Computed values

1. CdCl2-type nickel chloride, biaxial ε_∥ = +1%, (0001) plane: LDA theoretical bandgap 0.65 eV [expt.: unstrained NiCl2 (R-3m): band gap = 4.7 eV]
2. BiYO2Te (space group I4mm), +2.4% uniaxial strain along [100]: PBE+D3(BJ) (remark: doubtful) static relative permittivity 58.6
3. BiRh2Zr2Sb (space group R3m), +0.5% strain applied along the [0001] axis: MACE-MPA-0 (machine-learned potential) strain energy 0.286 meV/atom, σ_uniaxial (tensile > 0) 0.846 GPa
4. 2H-silicon carbide, wurtzite input cell: PET-MAD-S 1.6 (machine-learned potential) total-energy difference E − E_R3m 10.88 meV/atom
5. MoNb3Ti2N6 (space group Cm): r2SCAN (remark: doubtful: it includes the strain energy of another functional's geometry) ΔH_f -1.23 eV per atom
6. NiAu (space group R-3m), -3% biaxial strain in the (0001) plane: PBE unit-cell edge length a 2.725 Å, lattice parameter c 13.23 Å, ρ 14.97 g/cm^3, nearest-neighbor distance averaged over all atoms 2.708 Å, distance from nickel to the closest atom in its first coordination shell 2.708 Å, longest Ni bond length in the first coordination shell 2.725 Å
7. NiPtMn2 (space group P4/mmm): PBE (remark: not the ground state) D(E) averaged from about 0.2 eV below to about 0.2 eV above E_F 0.697 states/eV per atom, Fermi-surface average of v_F 4.089 10⁵ m/s, spin polarization P close to the Fermi level -13.24 %, largest local magnetic moment (spin contribution) 3.493 Bohr magnetons
8. Pt3Co3Fe2 (space group P4mm), +1% strain applied along the [100] axis: PBEsol atomic volume 12.6 Å³ per atom
9. cubic strontium fluoride, biaxial ε_∥ = +1.6%, (110) plane: HSE06@PBE theoretical bandgap 8.96 eV
10. Pd4Y3 (space group R-3), +3% strain applied along the [0001] axis: LDA D(E) averaged from about 0.4 eV below to about 0.4 eV above E_F 0.517 states/eV per atom, strain energy 5.938 meV/atom, σ_uniaxial (tensile > 0) 3.171 GPa
11. wurtzite indium antimonide (space group P63mc): PBE lowest zone-center optical phonon frequency (negative if imaginary) 25.17 cm-1
12. NiMgKO6I (space group P312), +3.6% biaxial strain in (0001), no Poisson relaxation: PBEsol largest local magnetic moment (spin contribution) 1.523 Bohr magnetons, strain energy 27.60 meV/atom, mean in-plane stress σ_∥ (positive = tensile) 7.893 GPa
13. Cu3Al3InSc2O12 (space group Cm): r2SCAN D(E) averaged from about 0.4 eV below to about 0.4 eV above E_F 0.188 states/eV per atom, spin polarization P close to the Fermi level -92.86 %, largest local magnetic moment (spin contribution) 0.664 Bohr magnetons
14. ordered YSc0.5In0.5N2 (space group Cccm): r2SCAN electron band mass 0.34 m_e
15. ordered Ga0.5Al0.5N (space group P3m1): HSE06@PBE theoretical bandgap 4.21 eV
16. europium iron arsenide (EuFe2As2) (space group I4/mmm): PW91 magnetic moment 1.37 μB per atom [expt.: EuFe2As2 (Fmmm): saturation moment per atom = 1.4 μB (in a saturating field, along c, 2 K, SQUID magnetometry)]
17. ordered TaSe1.25S0.75 (space group Cm): PET-OMat-S (machine-learned potential) (remark: doubtful: it includes the strain energy of another functional's geometry) ΔH_f -0.90 eV per atom
18. NbWCo4 (space group F-43m), -1.5% uniaxial strain along [110]: PBEsol atomic volume 11.8 Å³ per atom
19. Mn3AlC (space group Pm-3m), -1.6% uniaxial strain along [110]: PBE ρ 6.213 g/cm^3, nearest-neighbor distance averaged over all atoms 2.044 Å, distance from aluminum to the closest atom in its first coordination shell 2.644 Å, longest Al bond length in the first coordination shell 2.705 Å, mean strain normal to the load axis 0.440 %
20. Al2Nb5C3 (space group R-3m): PBE (remark: doubtful: it includes the strain energy of another functional's geometry) ΔH_f -0.58 eV per atom
21. BaCaHf2O6 (space group Amm2): PBEsol atomic volume 13.9 Å³ per atom
22. europium monoxide (EuO) (space group Fm-3m), +1% uniaxial deformation along [111], cell otherwise fixed: LAK Fermi-surface average of v_F 1.350 10⁵ m/s, largest local magnetic moment (spin contribution) 6.476 Bohr magnetons, strain energy 0.627 meV/atom, σ_uniaxial (tensile > 0) 1.748 GPa [expt.: unstrained EuO (rock salt, Fm-3m): ordered moment = 6.9 μB (for Eu)]
23. ordered Sn0.5Ge0.5 (space group Pmma): r2SCAN theoretical bandgap 0.00 eV
24. ZnFeO2 (space group P-6m2), in the unit cell of MnZnO2: PBEsol D(E) averaged from about 0.2 eV below to about 0.2 eV above E_F 0.751 states/eV per atom, Fermi-surface average of v_F 1.763 10⁵ m/s, spin polarization P close to the Fermi level -96.27 %